We ran PET-OMAD-S (machine-learned potential) on AsGa₂In₃N₄ (No. 160) ([0001] axis strained by +2.25%, remaining dimensions unchanged) and found that its minimum optical phonon frequency ω_min at the Γ point (imaginary modes negative) is 44.54 cm-1.
When Au3Ag3Al2 (P-62m) is calculated with PET-OMAD-S (machine-learned potential), the G_VRH is 35.24 GPa, the Young's modulus E in the Hill approximation is 96.49 GPa, the c11 is 164.4 GPa, the c12 is 98.16 GPa, the c13 is 105.3 GPa and the c33 is 159.9 GPa.
When ordered Mg₀.₂Cd₀.₈Se₀.₄Te₀.₆ (No. 160) (at a pressure of 4 GPa) is calculated with B3PW91, the theoretical minimum direct band gap is 1.707 eV.
We ran HISS on B₆Nb₂W (No. 166) (at the lattice parameters of Mo₂WB₆) and found that its theoretical E_gap is 0.00 eV.
We ran LDA on AlBN₂ (No. 6) (+2% uniaxial deformation along [100]) and found that its applied uniaxial stress (σ > 0 for tension) is 3.296 GPa.
When ZnAu3 (Pm-3m) is calculated with LDA, the mean atomic volume is 15.9 Å³ per atom. Measurements on ZnAu3 (Cmce) find a volume of 16.26 Å³/atom (diffraction).
We ran r2SCAN on HfZrSiGeO8 (I-4m2) and found that its CBM effective mass is 2.21 mₑ.
We ran HSE06 on ordered In₀.₂Ga₀.₈P₀.₈Sb₀.₂ (No. 160) and found that its mean atomic volume is 23.0 Å³ per atom.
We ran r2SCAN+rVV10 on InNb₂Ru₃ (No. 123) and found that its mean atomic volume is 15.9 Å³ per atom.
When CuHf₂Pd (No. 123) is calculated with PET-OMAD-S (machine-learned potential), the G_VRH is 28.53 GPa, the Young's modulus E in the Hill approximation is 80.12 GPa, the c11 is 149.9 GPa, the c12 is 133.0 GPa, the c13 is 131.3 GPa and the c33 is 165.5 GPa.
We ran PET-OMAD-S+D3(BJ) (machine-learned potential) on 4H-S₂Sn (at a pressure of 6 GPa) and found that its mean phonon thermal conductivity κph at a temperature of 300 K is 13.54 W/(m K), its in-plane (⊥ c) lattice thermal conductivity at 300 K is 16.96 W/(m K), its c-axis κ_lat at 300 K is 6.686 W/(m K) and its isotropic average of the lattice thermal conductivity tensor at 300 K in the absence of isotopic disorder is 14.21 W/(m K). In experiments on S2Sn (P-3m1), the thermal conductivity is 3.45 W/(m K) (nanostructure, 16 nm, in the basal plane, 295 K, microfabricated thermoelectric measurement platform).
When Na4TlI5 (Immm) is calculated with r2SCAN+D4, the mean atomic volume is 35.5 Å³ per atom.